First-principles data

## rhombohedral PbSrAsBr (R3m)
rev-vdW-DF2 results
remark: without LO-TO splitting
top optical phonon: 168 cm⁻¹

## Ta2In3 (P4/m)
MACE-MPA-0 (machine-learned potential) results
remark: without LO-TO splitting
top optical phonon: 161 cm⁻¹

## trigonal Hf2Sn2S5Se3 (P3m1)
PET-OMat-S+D3(BJ) (machine-learned potential) results
remark: without LO-TO splitting
top optical phonon: 345 cm⁻¹

## cubic Re3Si (Pm-3n)
HISS results
remark: without LO-TO splitting
top optical phonon: 315 cm⁻¹

## monoclinic ZnPb2SnS4 (C2/m)
GGA-PBEsol results
remark: without LO-TO splitting
top optical phonon: 256 cm⁻¹

## tetragonal SrPd2Sn2 (P4/nmm)
GGA-PBEsol results
remark: without LO-TO splitting
top optical phonon: 190 cm⁻¹

## orthorhombic RhSbTe (Pmn21)
MACE-MPA-0 (machine-learned potential) results
remark: without LO-TO splitting
top optical phonon: 217 cm⁻¹

## NaBe4Bi3 (R-3m)
SevenNet-l3i5 (machine-learned potential) results
remark: doubtful: it relaxed to a cell whose proportions differ from the given one's by over 8%; without LO-TO splitting
top optical phonon: 399 cm⁻¹

## tetragonal ZrMoNi2Ge4 (P4mm)
SevenNet-l3i5 (machine-learned potential) results
remark: doubtful: it relaxed to a cell whose proportions differ from the given one's by over 8%; without LO-TO splitting
top optical phonon: 275 cm⁻¹

## tetragonal Ta2Pt9Ni (P4/mmm)
SevenNet-0 (machine-learned potential) results
remark: without LO-TO splitting
top optical phonon: 131 cm⁻¹

## trigonal Ni2PdCuSn4 (P-3m1)
MACE-MPA-0 (machine-learned potential) results
remark: without LO-TO splitting
top optical phonon: 212 cm⁻¹

## trigonal caesium hexafluoroplatinate(IV) (Cs2PtF6) (P-3m1)
GGA-PBEsol results
remark: without LO-TO splitting
top optical phonon: 572 cm⁻¹
experiment: highest zone-centre phonon 590.7 cm⁻¹ (low-temperature Raman)